- Mg2ZnCdPt2O8 [Imm2], -1% uniaxial strain along [010]: HLE17 calculated smallest direct gap 1.635 eV
- HgZnS2 [R3m]: r²SCAN calculated smallest direct gap 0.785 eV
- gallium(II) sulfide [No. 166], -3% uniaxial strain along [11-20]: HSE06+D3(BJ) calculated band gap 2.39 eV [experimental value: GaS (3-layer polytype, R-3m): band gap 2.55 eV (film, room-temperature photoluminescence)]
- Se5 Te3 Zn8 [No. 156]: Stillinger-Weber (force field) lowest optical phonon at the zone centre (negative if imaginary) 24.19 cm⁻¹
- Mo-Pt compound MoPt3 [No. 59], +1.6% biaxial strain in the (100) plane: HSE (remark: doubtful: the k-mesh, or the interpolation on it, may be too coarse) density of states within about 0.2 eV of the Fermi level 0.549 states/eV per atom
- Sc6CuAuIn4 [I4/mmm], +1.5% biaxial strain in the (001) plane: HSE volume 21.4 Å³ per atom
- In3SbSe2 [Fmmm]: HSE volume 26.1 Å³ per atom
- V-Ru-Zn compound V2Ru3Zn [No. 123], -0.8% uniaxial strain along [001]: GGA-PBEsol (remark: without LO-TO splitting) top optical phonon 285 cm⁻¹
- Cu1 Na2 S2 Se2 Si1 [No. 42]: r²SCAN density of states within about 0.2 eV of the Fermi level 0.686 states/eV per atom
- yttrium gallium selenide (YGaSe2) [No. 166]: r²SCAN energy of formation -1.42 eV per atom
- Cu6SnSb [Fm-3m]: GGA-PBEsol resistivity at 300 K 7.2 μΩ cm
- K2 O4 P1 Tl1 [No. 44]: MACE-MPA-0 (machine-learned potential) shear modulus (Hill average) 11.66 GPa, Young's modulus (Hill average) 31.21 GPa, Poisson's ratio (Hill average) 0.338, longitudinal speed of sound in a polycrystal 3.328 km/s, transverse speed of sound in a polycrystal 1.646 km/s, elastic Debye temperature 209.1 K